Computed values

Calculations on orthorhombic lead tin telluride (PbSn2Te3) (Immm) with r²SCAN yield an a-axis length of 4.542 Å, a length of lattice vector b of 6.426 Å, a unit-cell edge length c of 13.65 Å, a ρ_calc of 6.897 g/cm³ and a mean nearest-neighbour (NN) spacing of 3.188 Å.
Calculations on hexagonal CuNiPdSi3Y3 (P-6) (ε_biax = +2.4% in the (0001) plane) with r²SCAN yield an a-axis length of 7.103 Å, a unit-cell edge length c of 3.735 Å, a ρ_calc of 5.897 g/cm³, a mean nearest-neighbour (NN) spacing of 2.672 Å, a minimum first-shell distance around Pd of 2.827 Å and a maximum distance from Pd to its first-shell neighbors of 2.867 Å.
With HSE06, we obtain for Li2Si3O7 (Pbcm) (-1.6% uniaxial strain along [100]) an a-axis length of 5.892 Å, a length of lattice vector b of 4.907 Å, a unit-cell edge length c of 19.80 Å, a ρ_calc of 2.438 g/cm³, a mean nearest-neighbour (NN) spacing of 1.652 Å and a minimum first-shell distance around O of 1.577 Å. Experimentally, Li2Si3O7 (Pbcm) has a = 5.997, b = 4.869, c = 19.648 Å (298 K, diffraction, on the paper's own axes).
Calculations on C4H4I2ZnN2 (Imma) (at 3 GPa) with rVV10 yield an a-axis length of 7.181 Å, a length of lattice vector b of 7.717 Å, a unit-cell edge length c of 12.60 Å, a ρ_calc of 3.800 g/cm³, a mean nearest-neighbour (NN) spacing of 1.476 Å and a minimum first-shell distance around C of 1.085 Å.
With r²SCAN, we obtain for monoclinic Cu2GeHgSeTe3 (Cm) (ε_biax = -1.2% in the (001) plane) an a-axis length of 8.506 Å, a length of lattice vector b of 8.524 Å, a unit-cell edge length c of 7.292 Å, a ρ_calc of 6.621 g/cm³, a mean nearest-neighbour (NN) spacing of 2.511 Å and a minimum first-shell distance around Hg of 2.742 Å.
Calculations on cubic intermetallic TaCu2 (Fd-3m) with r²SCAN yield an a-axis length of 6.869 Å, a ρ_calc of 12.63 g/cm³, a mean nearest-neighbour (NN) spacing of 2.568 Å, a minimum first-shell distance around Cu of 2.429 Å and a maximum distance from Cu to its first-shell neighbors of 2.429 Å.
With PBEsol, we obtain for trigonal N2TeU2 (P-3m1) an a-axis length of 3.831 Å, a unit-cell edge length c of 7.202 Å and a Te-site bond length averaged over the 6 nearest neighbours of 3.140 Å.
With r²SCAN, we obtain for rhombohedral intermetallic Hf4Co2Cu (R-3m) (-1.2% axial strain in the [0001] direction) an a-axis length of 4.450 Å, a unit-cell edge length c of 21.03 Å, a ρ_calc of 12.37 g/cm³, a mean nearest-neighbour (NN) spacing of 2.621 Å, a minimum first-shell distance around Co of 2.570 Å and a maximum distance from Co to its first-shell neighbors of 3.089 Å.
Calculations on trigonal vanadium molybdenum oxide (V2MoO6) (P-31m) (ε_biax = +2.4% in the (0001) plane) with r²SCAN yield an a-axis length of 4.978 Å, a unit-cell edge length c of 4.326 Å, a ρ_calc of 5.255 g/cm³, a mean nearest-neighbour (NN) spacing of 1.973 Å, a minimum first-shell distance around Mo of 1.980 Å and a maximum distance from Mo to its first-shell neighbors of 1.980 Å.
With r2SCAN+rVV10, we obtain for GeSbTe3 (R3m) (+4.5% biaxial strain in the (0001) plane) an a-axis length of 4.281 Å, a unit-cell edge length c of 28.77 Å, a ρ_calc of 6.296 g/cm³, a mean nearest-neighbour (NN) spacing of 2.975 Å, a minimum first-shell distance around Ge of 2.860 Å and a maximum distance from Ge to its first-shell neighbors of 3.104 Å.
Calculations on hexagonal BrCl2Cs3 (P-6m2) (+0.8% axial strain in the [0001] direction) with PBEsol yield an a-axis length of 4.774 Å, a unit-cell edge length c of 12.96 Å, a ρ_calc of 3.567 g/cm³, a mean nearest-neighbour (NN) spacing of 3.483 Å, a minimum first-shell distance around Br of 3.570 Å and a maximum distance from Br to its first-shell neighbors of 3.570 Å.
Calculations on Cu2CdSiSe2Te2 (Fmm2) (-0.75% biaxial strain in the (100) plane) with HSE06 yield an a-axis length of 8.434 Å, a length of lattice vector b of 8.437 Å, a unit-cell edge length c of 11.33 Å, a ρ_calc of 5.607 g/cm³, a mean nearest-neighbour (NN) spacing of 2.448 Å and a minimum first-shell distance around Cu of 2.454 Å.
With r²SCAN, we obtain for monoclinic niobium copper telluride (NbCuTe2) (P21/m) an a-axis length of 6.781 Å, a length of lattice vector b of 3.853 Å, a unit-cell edge length c of 7.310 Å, a ρ_calc of 7.539 g/cm³, a mean nearest-neighbour (NN) spacing of 2.627 Å and a lattice angle β of the conventional cell of 108.3 °.
Calculations on cubic intermetallic VIn4 (Im-3m) with r²SCAN yield an a-axis length of 6.323 Å, a ρ_calc of 6.703 g/cm³ and a mean nearest-neighbour (NN) spacing of 2.738 Å.
Calculations on W2MoSe4Te2 (P3m1) with HSE06+D3 yield an a-axis length of 3.334 Å, a unit-cell edge length c of 20.88 Å, a ρ_calc of 8.550 g/cm³, a mean nearest-neighbour (NN) spacing of 2.576 Å, a minimum first-shell distance around Mo of 2.672 Å and a maximum distance from Mo to its first-shell neighbors of 2.672 Å.
With r²SCAN, we obtain for orthorhombic dizirconium silicide (Zr2Si) (Pnma) (ε_biax = +1.2% in the (001) plane) an a-axis length of 7.193 Å, a length of lattice vector b of 3.933 Å, a unit-cell edge length c of 8.543 Å, a ρ_calc of 5.786 g/cm³, a mean nearest-neighbour (NN) spacing of 2.764 Å and a minimum first-shell distance around Zr of 2.718 Å. Measurements on unstrained Zr2Si (tetragonal, I4/mcm) find a density of 5.99 g/cm³ (theoretical density).